Calculated properties

Task: estimate the PET-OMAD-S (machine-learned potential) result for Y$_2$NBi (P4/nmm, No. 129).
Answer: incompressibility 77 GPa

Q: What does PET-OMat-S+D3(BJ) (machine-learned potential) give for CsKS (F-43m)?
A: The incompressibility is 18 GPa.

Q: What does PET-OMAD-S+D3(BJ) (machine-learned potential) give for ordered Hg$_{0.4}$Zn$_{0.6}$S$_{0.2}$Te$_{0.8}$ (R3m, No. 160)?
A: The incompressibility is 52 GPa.

Q: What does DFT-PBEsol give for ordered In$_{0.75}$Ga$_{0.25}$Sb (I$\bar{4}$2m, No. 121)?
A: The incompressibility is 45 GPa.

Task: estimate the DFT-PBEsol result for Mg$_2$ZnHg$_3$Se$_3$Te$_3$ (Cm, No. 8).
Answer: incompressibility 44 GPa

Q: What does HSE06+D3(BJ) give for In2Si2TeS5 (Cm)?
A: The incompressibility is 39 GPa.

Task: estimate the DFT-PBEsol result for Au3NbSeS2Te (Cm).
Answer: incompressibility 39 GPa

Q: What does SevenNet-l3i5 (machine-learned potential) give for Y$_3$ZnIn$_2$Al$_3$ (P$\bar{6}$2m, No. 189)?
A: The incompressibility is 67 GPa.

Q: What does DFT-PBEsol give for Sr$_3$Be$_3$Sb$_2$AsH$_3$ (R3, No. 146)?
A: The incompressibility is 56 GPa.

Q: What does MACE-MPA-0 (machine-learned potential) give for TiW5Sb2 (P-4m2)?
A: The incompressibility is 302 GPa.

Q: What does PET-OMAD-S (machine-learned potential) give for α-lead fluoride?
A: The incompressibility is 47 GPa.
As measured, PbF2 (Pnma) has a bulk modulus of 72 GPa (cotunnite (alpha), powder, 300 K, x-ray diffraction in diamond anvil cell).

Q: What does PET-OMAD-S (machine-learned potential) give for ordered ZrSiSe$_{0.25}$S$_{0.75}$ (I4mm, No. 107)?
A: The incompressibility is 126 GPa.